Simulation summary

## CaV2O6 in C2/c
r2SCAN+U results
cell volume per atom: 16.7 A^3/atom

## ScGeSi in Cmcm, orthorhombic
r²SCAN results
cell volume per atom: 17.6 A^3/atom

## Sc₄Ni₂Rh₂SnTe₃ in Cmm2, orthorhombic
r2SCAN+rVV10 results
cell volume per atom: 19.6 A^3/atom

## hcp Ti
r²SCAN results
cell volume per atom: 17.3 A^3/atom
expt.: volume = 17.66 Å³/atom (diffraction)

## In₂GeSiSe₂ in R3m, rhombohedral
HSE06+D3 results
cell volume per atom: 25.6 A^3/atom

## MgNi3O7 in R-3
r2SCAN+U results
cell volume per atom: 10.2 A^3/atom

## HgAsP3 in P3m1
r2SCAN+rVV10 results
cell volume per atom: 23.3 A^3/atom

## PtSi₂ in Pa3̄, cubic
r²SCAN results
cell volume per atom: 16.9 A^3/atom

## KSmO₂ in R3̄m, rhombohedral
r2SCAN+rVV10 results
cell volume per atom: 16.8 A^3/atom

## Gd₆WO₁₂ in R3̄, rhombohedral
r²SCAN results
cell volume per atom: 14.1 A^3/atom

## Hf4NiSi in P4/mcc
r²SCAN results
cell volume per atom: 18.2 A^3/atom

## BaIr₄Si₄ in I4/m, tetragonal
BEEF-vdW results
cell volume per atom: 18.0 A^3/atom